Simulation summary

Hf$_{2}$Au (I4/mmm, #139), -0.75% (001) biaxial strain; PBEsol; cell volume per atom: 19.7 Å³/atom; vs experiment: unstrained Hf2Au (I4/mmm): volume 20.19 Å³/atom (diffraction)
ordered Sn$_{0.3}$Si$_{0.7}$ (R3m, #160), +1.5% (0001) biaxial strain; GFN1-xTB (tight binding); cell volume per atom: 25.5 Å³/atom
WSiGe (P3$_{2}$12, #153), +0.75% [0001] uniaxial strain; MACE-MPA-0 (machine-learned potential); cell volume per atom: 14.2 Å³/atom
Co$_{2}$PtNiSi$_{4}$ (Pm, #6), at 4.5 GPa; PET-OMat-S (machine-learned potential); cell volume per atom: 12.5 Å³/atom